DFT results

[PET-MAD-S 1.6 (machine-learned potential)] PtSn4 intermetallic (space group Ccce, no. 68), -1.2% equibiaxial strain in (001): mean atomic volume = 23.7 Å³ per atom [experiment: unstrained PtSn4 (Ccce): volume = 23.39 Å³/atom (diffraction)]
[PET-MAD-S 1.6 (machine-learned potential)] In6PAs3Sb2 (space group P3m1, no. 156) (remark: without LO-TO splitting): maximum zone-center phonon frequency (no LO-TO splitting) = 315 cm⁻¹
[PBE] lead zirconium oxide (PbZrO3) (space group I4/mcm, no. 140): calculated direct gap E_g,dir = 2.325 eV
[PET-MAD-S 1.6+D3(BJ) (machine-learned potential)] TiSn3S6Se2 (space group Cm, no. 8): modulus of rigidity (Hill average) = 27.90 GPa, aggregate Young's modulus Y (VRH) = 69.90 GPa
[PBEsol] Hf2Sn2S7Se (space group Cm), +1% biaxial strain in the (001) plane: calculated band-gap energy = 0.24 eV
[LDA] 1T-IrTe2, +1% equibiaxial strain in (0001): near-Fermi-level density of states (DOS, window half-width ≈ 0.2 eV) = 0.598 states/eV per atom, avg. Fermi velocity v_F = 5.768 10⁵ m/s
[vdW-DF-cx] cubic CsPbI3: ΔH_f = -1.43 eV per atom [experiment: CsPbI3 (Pnma): formation enthalpy = -538.9 kJ/mol (solution calorimetry in DMSO)]
[PBEsol] Ge2SiN4 (space group P21/m), +1.5% biaxial strain in the (001) plane: total energy per atom referenced to zero strain = 5.964 meV/atom, mean biaxial stress (tension positive) = 5.525 GPa